{"compound": "AgAu2TeSe3I", "space_group": "Cm", "method": "RS-DDH", "theoretical smallest direct gap [eV]": 1.446}
{"compound": "BaCaGa₄O₈", "space_group": "Imm2", "system": "at 5 gigapascals", "method": "r²SCAN", "longest distance from Ba to its first shell of neighbours [Å]": 2.966, "change in volume [%]": -4.716}
{"compound": "NbO₁₀V₃", "space_group": "P1", "method": "GGA-PBEsol", "remark": "doubtful", "hole mass (harmonic mean over directions) [m_e]": 6.603}
{"compound": "Ba₂CuNPt", "space_group": "P4/mmm", "method": "GGA-PBEsol", "volume [Å³ per atom]": 24.2}
{"compound": "Al₂InN₃", "space_group": "P-3m1", "method": "GGA-PBEsol", "theoretical band gap [eV]": 2.48}
{"compound": "B₂O₆SnTi", "space_group": "R-3", "system": "under biaxial strain of +1.6% in the (11-20) plane, other dimensions fixed", "method": "r2SCAN+rVV10", "theoretical band gap [eV]": 2.25}
{"compound": "RbMgCsF4", "space_group": "I4mm", "system": "on the lattice of RbMgTlF4", "method": "HSE12", "theoretical smallest direct gap [eV]": 9.440}
{"compound": "Cd2Hg3Zn3S8", "space_group": "P3m1", "method": "GGA-PBEsol", "remark": "doubtful: the gap is so narrow that the bands may be inverted", "electron effective mass [electron masses]": 0.07}
{"compound": "O₃Se", "space_group": "Pnna", "method": "DSH", "theoretical band gap [eV]": 3.95}
{"compound": "Hf₂InN", "space_group": "P6₃/mmc", "method": "PET-OMat-S (machine-learned potential)", "elastic constant C44 [GPa]": 88.01, "Poisson's ratio (Hill average)": 0.257, "longitudinal speed of sound in a polycrystal [km/s]": 4.565, "transverse speed of sound in a polycrystal [km/s]": 2.611, "elastic Debye temperature [K]": 336.2}
{"compound": "AlMo₃V₄", "space_group": "Fmmm", "method": "GGA-PBEsol", "lowest optical phonon at the zone centre (negative if imaginary) [cm⁻¹]": 131.6}
{"compound": "LuTaO4", "space_group": "Cmc21", "method": "HSE", "formation energy [eV per atom]": -3.27}
{"compound": "Lu3InC6N12", "space_group": "R3", "method": "PET-MAD-S 1.6 (machine-learned potential)", "bulk modulus [GPa]": 75}
{"compound": "rutile-type ZrO2", "space_group": "P42/mnm", "system": "+1% biaxial strain in the (001) plane", "method": "HSE", "theoretical smallest direct gap [eV]": 5.140, "observed": "unstrained ZrO2 (monoclinic, P21/c): smallest direct gap = 5.3 eV (electron energy loss spectroscopy)"}
{"compound": "CNTi₂", "space_group": "P3m1", "method": "r2SCAN+SOC", "density of states within about 0.4 eV of the Fermi level [states/eV per atom]": 0.299}
{"compound": "LiLu2O3H", "space_group": "Immm", "system": "on the lattice of LiLa2O3H", "method": "r²SCAN", "lowest optical phonon at the zone centre (negative if imaginary) [cm⁻¹]": -299.1}